PBEsol gives Ca2O6SbSc (space group Fm-3m) a V/N of 12.6 Å³ per atom.

SG4 gives NiSn8 (space group P-62m) a V/N of 24.3 Å³ per atom.

Experiment gives PtB (P63/mmc) a volume of 9.91 Å³/atom (diffraction). MACE-MPA-0 (machine-learned potential) predicts that PtB (space group I41/amd) (remark: doubtful: it relaxed to a cell whose proportions differ from the given one's by over 8%) has a V/N of 11.2 Å³ per atom.

MACE-MPA-0 (machine-learned potential) gives CoAlGe (space group P4/nmm) a V/N of 14.2 Å³ per atom.

EAM (force field) predicts that Al3CoW2 (space group R-3m) ((0001) in-plane biaxial strain of +1.5%) (remark: doubtful: it relaxed to a cell whose proportions differ from the given one's by over 8%) has a V/N of 15.5 Å³ per atom.

As measured, unstrained AgHgIS (Pmma) has a volume of 29.06 Å³/atom (diffraction). r2SCAN predicts that AgHgIS (space group Pmma) ((001) in-plane biaxial strain of +1.6%) has a V/N of 30.1 Å³ per atom.

PBEsol gives Mg2Ni3Si Laves phase (under uniaxial strain of -2% in the [0001] direction) a V/N of 12.8 Å³ per atom.

rev-vdW-DF2 gives S2Se4SnZr2 (space group P3m1) a V/N of 24.5 Å³ per atom.